First-principles data

crystal	symmetry	case	experimental value	functional	remark	result
monoclinic Ga2S3	Cc	+3.38% shear strain between [001] and [010]	unstrained Ga2S3 (Cc): band gap = 3.2 eV	TASK	-	calculated band gap 3.19 eV
RuNi6Cu5	Immm	-	-	r2SCAN meta-GGA	doubtful	E$_{f}$ 0.09 eV per atom
trigonal Pd₃TeSSe₄	P3m1	-	-	HSE06+D3(BJ)	doubtful: it includes the strain energy of another functional's geometry	E$_{f}$ -0.32 eV per atom
Ru$_{7}$Sn$_{3}$	C2/m	-	-	HSE06 hybrid DFT	-	E$_{f}$ 0.09 eV per atom
Ba$_{2}$CaNbS$_{6}$	C2/m	at 4 GPa	-	r2SCAN meta-GGA	-	longest S bond length in the first coordination shell 2.667 Å; relative change in volume ΔV/V$_{0}$ -6.512 %
Rh2CoSi	I4/mmm	-	-	PET-OMat-S (machine-learned potential)	-	elastic stiffness constant C$_{44}$ 111.8 GPa; ν$_{VRH}$ 0.360; longitudinal acoustic velocity (polycrystalline average) 5.506 km s⁻¹; transverse acoustic velocity v$_{T}$ in polycrystalline form 2.571 km s⁻¹; Debye temperature from elastic constants 369.4 K
LaMn$_{2}$Al$_{5}$	I4/mmm	-	-	DFT (PBEsol)	-	volume 16.9 Å³ per atom
PtCu$_{6}$	Fmmm	-	-	DFT (PBEsol)	-	wavenumber of the lowest-lying optical phonon at the Brillouin zone centre (negative if imaginary) -73.28 cm-1
ScCr$_{2}$AlO$_{6}$	R3	-0.8% uniaxial strain along [0001]	-	DFT (PBEsol)	-	largest local magnetic moment (spin contribution) 2.798 Bohr magnetons; magneto-crystalline anisotropy energy per atom (positive values indicate an easy axis) 0.002 meV per atom; MCA energy density (+ easy axis, − easy plane) 0.037 MJ/m³; m$_{L}$ (most magnetic element) -0.029 Bohr magnetons; strain-induced change in total energy 0.506 meV per atom; uniaxial stress σ (positive in tension) -1.836 GPa
B-Ta$_{2}$O$_{5}$	-	+1% biaxial strain in the (100) plane	unstrained Ta2O5 (Amm2): band gap = 4.0 eV (powder, diffuse reflectance)	GW (G0W0 from HSE06)	-	calculated minimum direct band gap 5.233 eV
Pt$_{2}$SeS	P4/mmm	-	-	DFT-LDA	-	mean density of states in a window of roughly ±0.2 eV centred on E$_{F}$ 0.508 states/eV per atom; average v$_{F}$ 10.56 10⁵ m/s
Sc2W2BC2	P1	+1.6% biaxial strain in the (001) plane	-	HSE06 hybrid DFT	-	calculated band gap 0.00 eV
Nb$_{11}$W	Cmmm	-	-	HSE12s	-	calculated band gap 0.00 eV
K$_{2}$BrI	P4/mmm	-	-	r2SCAN meta-GGA	-	E$_{f}$ -1.93 eV per atom
cubic PbZrO3	Pm-3m	-	PbZrO3 (Pbam): refractive index = 2.18 (at 589 nm, middle principal value)	r2SCAN meta-GGA	-	threshold energy for strong absorption (10 per micrometer) 3.600 eV; power reflection coefficient at 589 nm 20.00 %; optical constant n at 589 nm 2.618; k (589 nm) 0.000; optical constant n at 193 nm 2.567; k (193 nm) 1.930
CoNi$_{4}$Ru$_{2}$Ge$_{4}$	P3m1	-	-	DFT (PBEsol)	-	a-axis lattice constant 3.992 Å; unit-cell parameter c 10.12 Å; volumetric mass density 9.347 g/cc; mean nearest-neighbour distance 2.410 Å